DFT results

According to LDA, orthorhombic Mg2RhIn [Cmcm, No. 63] (strained +2.4% in shear between [001] and [010]) has a density of states within about 0.2 eV of the Fermi energy of 0.438 states/eV per atom. According to PBEsol, orthorhombic Ag3AsS4 [Pmn2_1, No. 31] (at 2 gigapascals) (remark: doubtful) has a mh* (harmonic average over directions) of 1.127 m_0. At the r²SCAN level, Cu2SiSe3 [Cc] (+0.75% biaxial strain in the (010) plane) shows a CBM effective mass of 0.12 m_0. At the r²SCAN level, orthorhombic AgAlSe2 [Pna2_1, No. 33] shows a volume per atom of 24.7 Å3/atom. Experimentally, AgAlSe2 (I-42d) has a volume of 23.83 Å³/atom (diffraction). According to HSE06, trigonal AuPd2NiSn2 [P3m1, No. 156] has a theoretical band-gap energy of 0.00 eV. According to PBEsol, rhombohedral Y7LuC3N [R3m, No. 160] (at 3 gigapascals) has a density of states within about 0.4 eV of the Fermi energy of 0.786 states/eV per atom. At the EAM (force field) level, TaW2Ag [Fm-3m] (remark: doubtful: the cell is unstable against strain in DFT) shows a shear modulus (VRH average) of 95.35 GPa, a Hill-averaged Young's modulus of 254.2 GPa, an elastic constant C11 of 346.8 GPa, an elastic constant C12 of 206.8 GPa, an elastic constant C44 of 117.2 GPa and a Poisson's ratio (Hill) of 0.333. According to LDA, tetragonal Fe5BSi2 [I4/mcm, No. 140] has a theoretical band-gap energy of 0.00 eV.